Simulation summary

NiAg2Cl4 (space group Cmmm) by hybrid DFT (HSE06) => calculated VBM–CBM gap 3.02 eV
ScMg2SbO6 (space group R3) by G0W0 with spin-orbit coupling => calculated VBM–CBM gap 6.18 eV
Ca4As2S (space group I-42d) by hybrid DFT (HSE06) => calculated VBM–CBM gap 2.37 eV
Th4SiAs3 (space group P2/c) by r²SCAN+rVV10 => calculated VBM–CBM gap 0.00 eV
CdAsP (space group I2_12_12_1) by HSEsol => calculated VBM–CBM gap 1.17 eV
TiPbO4 (space group I4_1md) by r²SCAN+U => calculated VBM–CBM gap 1.52 eV
Al2Mg2BaN4 (space group Cm) by DFT (r2SCAN) => calculated VBM–CBM gap 2.65 eV
Lu2O3 (space group Ia-3) by hybrid DFT (HSE06) => calculated VBM–CBM gap 5.36 eV; vs experiment: band gap = 5.5 eV (optical edge)
Si2Te (space group Cmcm) by hybrid DFT (HSE06) (remark: without spin-orbit coupling) => calculated VBM–CBM gap 0.00 eV
PaLi3S4 (space group P2/c) by DD-r²SCANH with spin-orbit coupling => calculated VBM–CBM gap 3.07 eV
SbI (space group C2/m) by hybrid DFT (HSE06) => calculated VBM–CBM gap 1.49 eV
CsLi2O3H3 (space group P2_1/m) by hybrid DFT (HSE06) => calculated VBM–CBM gap 6.15 eV
Mg3CuO4 (space group I4/mmm) by hybrid DFT (HSE06) => calculated VBM–CBM gap 0.75 eV
RaMn2Sb2 (space group I4/mmm) by hybrid DFT (HSE06) => calculated VBM–CBM gap 0.96 eV
IrGe (space group Pnma) by DFT-PBEsol => calculated VBM–CBM gap 0.00 eV; vs experiment: band gap = 0 eV (B13, MnP type, a metal, no gap)
Sr(OH)F (space group Pmn21) by hybrid DFT (HSE06) => calculated VBM–CBM gap 6.45 eV
Na2Mg2Si2O7 (space group P-31m) by DFT (r2SCAN) => calculated VBM–CBM gap 4.93 eV
ScYSrTe4 (space group P2/m) by hybrid DFT (HSE06) => calculated VBM–CBM gap 1.02 eV
corderoite (Hg3S2Cl2) by GW (G₀W₀@HSE06) => calculated VBM–CBM gap 3.90 eV; vs experiment: optical gap = 3.2 eV
AgZnGaS3 (space group Cm) by hybrid DFT (HSE06) => calculated VBM–CBM gap 1.93 eV
V3GaO8 (space group Cm) by r²SCAN+U => calculated VBM–CBM gap 0.66 eV
corundum-type indium oxide by hybrid DFT (HSE06) => calculated VBM–CBM gap 2.74 eV; vs experiment: optical gap = 3.7 eV (corundum (α))
Ba4OF6 (space group P4_2/nmc) by hybrid DFT (HSE06) => calculated VBM–CBM gap 5.03 eV
MgBa3O4 (space group Amm2) by hybrid DFT (HSE06) => calculated VBM–CBM gap 2.81 eV